triclinic C18H10Te4 (No. 2) by r2SCAN+D3(BJ) → lowest q = 0 optical phonon frequency ν_opt (minus sign if imaginary) 29.20 1/cm
monoclinic Ga3AsSb2 (No. 8) by AM05 → density of states N(E) averaged over approximately EF ± 0.2 eV 0.376 states/eV per atom
rhombohedral Ga5N3P2 (No. 160), -1.5% biaxial strain in the (0001) plane by DFT-PBEsol → volume per atom 14.2 Å³/atom
triclinic Pt2S2SeTe (No. 1), P1 order with 58% unlike pairs by rev-vdW-DF2 → volume per atom 20.7 Å³/atom
tetragonal MoCo4Al5 (No. 123), -2.4% biaxial strain in the (001) plane by WC → density of states N(E) averaged over approximately EF ± 0.2 eV 0.504 states/eV per atom
orthorhombic SrCa2MoN4 (No. 31), at 8 GPa by DFT-PBEsol → effective mass of electrons 1.28 m_0
LiRhNiGa (F-43m) by DFT-r2SCAN (remark: without LO-TO splitting) → highest optical phonon frequency at Γ 467 1/cm
hcp Cu (No. 194), +3% biaxial strain in the (0001) plane by DFT-r2SCAN → volume per atom 11.9 Å³/atom; vs experiment: unstrained Cu (Fm-3m): volume = 11.81 Å³/atom (diffraction)
trigonal HfSn3S5Te3 (No. 156) by rev-vdW-DF2 → calculated Eg 0.00 eV
monoclinic ordered Ru3Al2.5Ga1.5 (No. 6) by DFT-HSE06 → density of states N(E) averaged over approximately EF ± 0.4 eV 0.325 states/eV per atom
tetragonal Pd5Ag2S (No. 107) by optB86b-vdW → volume per atom 15.8 Å³/atom
cubic TiCu2Al (No. 221) by DFT-PBEsol → formation energy per atom -0.21 eV per atom